formula, space group, measured, theory, calculated energy band gap [eV]
yttrium tritelluride (YTe3), No. 63, -, r2SCAN+rVV10, 0.0
Li3La3W2O12, No. 1, -, r2SCAN, 3.6
Li2BiSbO6, No. 146, -, HSE06, 3.3
Na3Hg6Sn4F23, Cm, -, HSE06, 3.4
ThBi2, No. 129, -, r2SCAN, 0.0
strontium thorate (SrThO3), No. 161, -, HSE06, 5.2
tetragonal silver tetraiodomercurate, -, "Ag2HgI4 (I-4): band gap = 2.45 eV (nanostructure, diffuse reflectance)", HSE06, 2.2
PbBiO2Cl, No. 107, "PbBiO2Cl (alloy, I4/mmm): band gap = 2.4 eV (absorption edge in diffuse reflectance at ambient pressure)", r2SCAN+rVV10, 2.3
BaMg2N2, No. 164, -, DD-r2SCANH with spin-orbit coupling, 2.3
LaPaO4, No. 166, -, HSE06, 5.0
KBaNbO4, No. 129, -, r2SCAN, 1.9
LiAsSe2, No. 9, optical gap = 1.06 eV (at an unstated temperature), HSE06, 1.3
orthorhombic ZnSiN2, Pna21, -, evGW0, 5.5
zinc selenide (ZnSe), No. 129, "ZnSe (phase not stated): band gap = 2.7 eV (300 K, direct; zincblende and wurtzite not distinguished)", HSE06+D3, 2.4
BaAl2Te4, P4/nbm, -, HSE06, 2.3
PbCu2O2, No. 15, "band gap = 1.7 eV (powder, optical measurement)", HSE06, 1.6
AgTiO(AsO4), No. 33, -, HSE06, 4.1
thallium fluoride (TlF), No. 129, -, DD-RSH-CAM with spin-orbit coupling, 4.2
BiB3S6, P21/c, -, HSE06, 3.0
LiSc2O3, No. 141, -, PBEsol, 0.0
ZnHfF6, R-3, -, HSE06, 8.7
LiMgOs2Si2, No. 99, -, r2SCAN, 0.0
Hg2Sn3F14, No. 87, -, HSE06, 3.1
Ti(SeO3)2, P21/c, -, r2SCAN, 2.9
LiNbO3-type zinc metastannate, No. 161, band gap = 3.4 eV, HSE06, 3.2
scheelite-type LiBiF4, -, -, DD-r2SCANH with spin-orbit coupling, 7.4
BeThO3, No. 4, -, r2SCAN+rVV10, 4.8
Rb2PdS2, Immm, -, r2SCAN+rVV10, 1.3
Ag3I2Cl, R3m, -, HSE06, 2.4
CuAlSn2P4, No. 121, -, HSE06, 1.1
α-yttrium fluorosulfide, -, -, HSE06, 2.2
Rb2RhCl4F, No. 123, -, HSE06, 2.2